DFT results

BEEF-vdW run on Fe₅Al₃ [No. 65], uniaxial strain ε = +0.75% along [001] (remark: doubtful) finished: volume = 11.9 Å³/atom
MACE-MPA-0 (machine-learned potential) run on H₄CoO₂Br₂ [No. 12] (remark: doubtful: the cells may differ in a second way, such as a distortion that only some of them made, so their differences needn't come from the stated change) finished: volume = 16.0 Å³/atom
HSE06 hybrid DFT run on Rb₂FeF₅ [No. 123], uniaxial strain ε = -3% along [001] finished: volume = 19.5 Å³/atom [lab value: unstrained Rb2FeF5 (Pnma): volume 16.48 Å³/atom (diffraction)]
BEEF-vdW run on In₃GaPAs₃ [No. 8] finished: volume = 27.8 Å³/atom
DFT-LDA run on ScHfP₂ [No. 166] finished: volume = 17.3 Å³/atom
r2SCAN meta-GGA run on SrTaH₇ [No. 11], under an applied pressure of 3 GPa finished: volume = 9.4 Å³/atom
r²SCAN+D3(BJ) run on K2UO4 [Cmmm] finished: volume = 21.0 Å³/atom [lab value: K2UO4 (I4/mmm): volume 17.62 Å³/atom (diffraction)]
SevenNet-l3i5 (machine-learned potential) run on Mg₂Zr₃O₈ [No. 12] finished: volume = 13.4 Å³/atom
r²SCAN+D3(BJ) run on ScSeF [No. 59] finished: volume = 20.3 Å³/atom
DFT-LDA run on CdZn₃O₄ [No. 115], -1.5% (001) biaxial strain finished: volume = 12.3 Å³/atom
optB88-vdW run on InAl2C [P63/mmc], at 4 GPa finished: volume = 14.8 Å³/atom
AM05 run on Zr₄NiIn [No. 124], under an applied pressure of 6 GPa finished: volume = 19.2 Å³/atom
EAM (force field) run on Pt₃Cu₄ [No. 160] finished: volume = 13.0 Å³/atom
DFT (PBEsol) run on silver (Ag) finished: volume = 16.6 Å³/atom [lab value: volume 17.06 Å³/atom (diffraction)]
DFT (PBEsol) run on Cu2CdSnSeTe3 [Cm] finished: volume = 27.9 Å³/atom
CHGNet 0.3.0+D3(BJ) (machine-learned potential) run on Sc₅CuSe₆S₂ [No. 160], +0.5% (0001) biaxial strain finished: volume = 22.7 Å³/atom
MACE-MPA-0 (machine-learned potential) run on SrCuMg2F8 [Cmmm] finished: volume = 13.7 Å³/atom
EAM (force field) run on B2 PdAl [Pm-3m], -1% uniaxial strain along [111] finished: volume = 16.0 Å³/atom
HSE06 hybrid DFT run on TiNb₃B₄ [No. 25] finished: volume = 11.1 Å³/atom
SevenNet-0 (machine-learned potential) run on Sn5Si8C [R3m] (remark: doubtful: it relaxed to a cell whose proportions differ from the given one's by over 8%) finished: volume = 23.2 Å³/atom
DFT-LDA run on α-cristobalite GeO2 [P41212], -0.8% uniaxial strain along [110] finished: volume = 13.7 Å³/atom [lab value: unstrained GeO2 (P42/mnm): volume 9.22 Å³/atom (diffraction)]
r2SCAN meta-GGA run on Hf₂Zr₂TiSe₁₀ [No. 160] finished: volume = 21.8 Å³/atom
MACE-MPA-0 (machine-learned potential) run on Co₃Pt₇ [No. 12] finished: volume = 14.5 Å³/atom
DFT (PBEsol) run on CaTiNb₂O₈ [No. 119] finished: volume = 12.9 Å³/atom